Fe9In2GeC3 (P-3m1)
functional: LAK
net moment: 1.3 μB/atom

(100) YFeNiSi₂ surface (I4̄m2), 7.7 Å thin film
functional: PBEsol
remark: doubtful
surface energy: 2.3 J/m2

Cs₂PtF₆ (Fm3̄m)
functional: PBEsol
lattice constant a: 8.969 Å
measured: a = 9.055 Å (X-ray powder diffraction)

HfZrCN (P4/mmm), neutral interstitial boron, 32-site supercell
functional: PBE
density of states within about 0.4 eV of the Fermi level: 0.244 states/eV per atom